Q: What does HSE06 hybrid DFT give for Be7Si7B2As16 (P-4)?
A: The mean atomic volume is 18.1 Å^3/atom.

Task: estimate the r2SCAN meta-GGA result for Hf3O (R-3c).
Answer: mean atomic volume 17.1 Å^3/atom

Task: estimate the r2SCAN meta-GGA result for Mg3Cu2 (P4/mbm).
Answer: mean atomic volume 16.9 Å^3/atom

Q: What does r2SCAN+rVV10 give for LaCdPSe (P-3m1)?
A: The mean atomic volume is 27.7 Å^3/atom.

Task: estimate the r2SCAN meta-GGA result for GdMg11Si12O35N (Pm).
Answer: mean atomic volume 8.3 Å^3/atom

Task: estimate the r2SCAN+U+rVV10 result for Na2Li3Fe5O10 (Pmmn).
Answer: mean atomic volume 9.6 Å^3/atom

Q: What does r2SCAN+rVV10 give for NaAlO2 (Pnma)?
A: The mean atomic volume is 11.5 Å^3/atom.

Task: estimate the r2SCAN meta-GGA result for La24OTe45I (Cm).
Answer: mean atomic volume 32.9 Å^3/atom

Task: estimate the r2SCAN+U+rVV10 result for CuTaO3 (R-3).
Answer: mean atomic volume 11.5 Å^3/atom

Task: estimate the r2SCAN meta-GGA result for TaNi5 (Cmmm).
Answer: mean atomic volume 11.5 Å^3/atom

Q: What does r2SCAN+rVV10 give for Rb2MgCl4 (I4/mmm)?
A: The mean atomic volume is 28.2 Å^3/atom.

Task: estimate the r2SCAN meta-GGA result for Cs2Mg5(BF4)12 (P-1).
Answer: mean atomic volume 15.8 Å^3/atom

Task: estimate the r2SCAN meta-GGA result for NpHfC2 (R-3m).
Answer: mean atomic volume 14.0 Å^3/atom

Task: estimate the r2SCAN meta-GGA result for LaAg2Cd8Tl (R-3m).
Answer: mean atomic volume 22.7 Å^3/atom

Task: estimate the r2SCAN+rVV10 result for Pd4Pt2Au3Bi (I4/mmm).
Answer: mean atomic volume 16.4 Å^3/atom

Task: estimate the r2SCAN meta-GGA result for CsNa3Li12Ge4O16 (I4/m).
Answer: mean atomic volume 11.2 Å^3/atom

Task: estimate the r2SCAN meta-GGA result for Nb6Si2O11 (C2/m).
Answer: mean atomic volume 12.0 Å^3/atom

Q: What does r2SCAN+rVV10 give for YIn3Se6 (R3)?
A: The mean atomic volume is 26.4 Å^3/atom.

Q: What does r2SCAN+U give for Fe2W3O12 (R-3)?
A: The mean atomic volume is 17.4 Å^3/atom.

Q: What does r2SCAN+U give for HgMn6O13 (P-1)?
A: The mean atomic volume is 11.9 Å^3/atom.

Q: What does r2SCAN meta-GGA give for LiGaO2 (Fd-3m)?
A: The mean atomic volume is 8.8 Å^3/atom.
When LiGaO2 (Pna21) is measured, the volume is 10.75 Å³/atom (diffraction).

Task: estimate the r2SCAN meta-GGA result for Cs2Mg2PtTiSb2O12 (P2).
Answer: mean atomic volume 15.5 Å^3/atom

Q: What does r2SCAN meta-GGA give for TiMo2Au (P4/nmm)?
A: The mean atomic volume is 16.1 Å^3/atom.

Task: estimate the r2SCAN+rVV10 result for RuOsS4 (P21/c).
Answer: mean atomic volume 14.8 Å^3/atom

Q: What does r2SCAN+rVV10 give for η-TiNi3?
A: The mean atomic volume is 11.3 Å^3/atom.
Measurements on TiNi3 (P63/mmc) find a volume of 11.67 Å³/atom (diffraction).

Q: What does r2SCAN+rVV10 give for W2Se3S4 (C2)?
A: The mean atomic volume is 23.2 Å^3/atom.

Q: What does r2SCAN+rVV10 give for SrMgTe2 (I4/mcm)?
A: The mean atomic volume is 30.5 Å^3/atom.

Task: estimate the r2SCAN meta-GGA result for Co2Rh (I4/mmm).
Answer: mean atomic volume 12.2 Å^3/atom

Q: What does r2SCAN+rVV10 give for W2SeS3 (P-6m2)?
A: The mean atomic volume is 18.7 Å^3/atom.

Task: estimate the r2SCAN meta-GGA result for CdAl (P63/mmc).
Answer: mean atomic volume 19.2 Å^3/atom

Task: estimate the r2SCAN+rVV10 result for CaMgC3 (P21/m).
Answer: mean atomic volume 12.7 Å^3/atom

Q: What does r2SCAN meta-GGA give for Cu2CdGe3S8 (P1)?
A: The mean atomic volume is 21.1 Å^3/atom.